DFT results

Task: estimate the PBE+D3 result for hexagonal CdTe (P63mc, no. 186).
Answer: calculated minimum direct energy gap 0.896 eV
In the lab, CdTe (wurtzite, P63mc) shows a band gap of 1.53 eV (nanostructure, micro-photoluminescence).

Q: What does PET-OMat-S (machine-learned potential) give for Cd3S2Se (Imm2)?
A: The arithmetic mean of the Voigt and Reuss shear moduli is 16.63 GPa, the VRH Young's modulus is 44.91 GPa, the Poisson's ratio ν_H in the Hill approximation is 0.350, the longitudinal wave velocity of the polycrystalline aggregate is 3.852 km s⁻¹, the isotropic aggregate V_S is 1.849 km s⁻¹ and the Debye temperature derived from elastic moduli is 205.5 K.

Q: What does DFT (LDA) give for tetragonal STl (I4/mcm, no. 140)?
A: The lattice parameter a is 7.582 angstrom, the unit cell dimension c is 6.736 angstrom, the mass per unit volume is 8.111 g/cm3 and the average distance from each atom to its closest neighbor is 2.728 angstrom.
Measurements on STl (I4/mcm) find a = 7.77, c = 6.79 Å (TlSe type, normal conditions) and a density of 7.61 g/cm³ (tetragonal).

Task: estimate the PET-MAD-S 1.6 (machine-learned potential) result for a sheet of TaWS4 (+4.5% biaxial strain in its plane).
Answer: lowest zone-center optical phonon frequency (negative if imaginary) 107.7 cm-1

Q: What does DFT (LDA) give for an ultrathin sheet of GeSbScTe4 (remark: doubtful)?
A: The valence band maximum below the vacuum level is 5.98 eV.

Q: What does DFT (LDA) give for BSc3Sn (Pm-3m, no. 221) (+1% uniaxial strain along [111])?
A: The lowest zone-center optical phonon frequency (negative if imaginary) is 124.4 cm-1.

Task: estimate the PET-OMAD-S+D3(BJ) (machine-learned potential) result for Y2CaS4 (Fd-3m).
Answer: bulk modulus 60 GPa

Q: What does GFN1-xTB (tight binding) give for In2Ga2AlAs5 (Cm) (+1.5% uniaxial strain along [001], other dimensions held) (remark: doubtful: the reference from which the result counts may be unsound)?
A: The E(ε) − E(0) is -4.279 meV atom⁻¹.

Task: estimate the optB88-vdW result for CaGa2 (P63/mmc, no. 194) (-1% biaxial strain in the (0001) plane).
Answer: density of states within about 0.2 eV of the Fermi energy 0.134 states/eV per atom

Q: What does DFT-PBEsol give for Cu2InO4Sc (C2/m, no. 12) (+3% biaxial strain in the (010) plane)?
A: The atomic volume is 13.6 Å3/atom.

Q: What does DFT-PBEsol give for NiSi (Pmmn)?
A: The atomic volume is 11.3 Å3/atom.
When NiSi (Pnma) is measured, the volume is 12.09 Å³/atom (diffraction).

Q: What does PET-OMat-S (machine-learned potential) give for AuClTe2 (Cmcm, no. 63) (at 1 GPa)?
A: The atomic volume is 27.4 Å3/atom.
Experiment gives AuClTe2 (Cmcm) at ambient pressure a volume of 26.16 Å³/atom (diffraction).

Q: What does LDA (VWN) give for GaN (P63/mmc, no. 194) (at 1.5 GPa)?
A: The calculated minimum direct energy gap is 1.734 eV.
Measurements on GaN (wurtzite, P63mc) at ambient pressure find a band gap of 3.42 eV (300 K).

Task: estimate the PET-OMAD-S (machine-learned potential) result for hexagonal WO3 (P6/mmm).
Answer: arithmetic mean of the Voigt and Reuss shear moduli 111.2 GPa, VRH Young's modulus 275.7 GPa and E − E(P4/nmm) 20.18 meV atom⁻¹

Task: estimate the PET-MAD-S 1.6 (machine-learned potential) result for KGeI3 (Pm-3m).
Answer: lowest zone-center optical phonon frequency (negative if imaginary) -85.05 cm-1

Q: What does DFT-PBE give for Co7Mo4Ta2 (R3m, no. 160)?
A: The density of states within about 0.4 eV of the Fermi energy is 1.205 states/eV per atom, the spin polarisation near the Fermi level is -2.04 % and the highest spin moment of any atom is 0.490 μB.

Task: estimate the PBE+D3(BJ) result for Pt3S2Se8Zr2 (P-3m1, no. 164).
Answer: atomic volume 21.5 Å3/atom

Task: estimate the DFT-PBEsol result for CGeSi4 (P3m1, no. 156) (+2% biaxial strain in the (0001) plane, other dimensions held).
Answer: average distance from each atom to its closest neighbor 2.158 angstrom, d_min(Si–first shell) 1.909 angstrom and maximum first-shell bond length around silicon 2.400 angstrom

Task: estimate the GFN1-xTB (tight binding) result for Ag3CuCl4 (R-3m).
Answer: m_e* 0.63 mₑ

Q: What does WC give for Mg2O6SnZr (P4/mmm, no. 123)?
A: The m_e* is 0.24 mₑ.

Task: estimate the PBE+D3(BJ) result for WMo3S8 (Pmm2) (+3.6% shear strain between [100] and [010]).
Answer: lowest zone-center optical phonon frequency (negative if imaginary) 29.72 cm-1, average ε_∞ 12.49 and direction-averaged n(0) 3.534

Q: What does DFT-PBEsol give for BiCa2O6Ta (I4/m, no. 87)?
A: The formation energy per atom is -2.61 eV per atom.

Task: estimate the DFT-PBEsol result for ordered Ga0.8Al0.2As (I-4, no. 82).
Answer: m_e* 0.04 mₑ

Task: estimate the DFT-r2SCAN result for GeSi2C2Sn (Imm2) (+0.5% uniaxial strain along [010]).
Answer: density of states within about 0.2 eV of the Fermi energy 0.236 states/eV per atom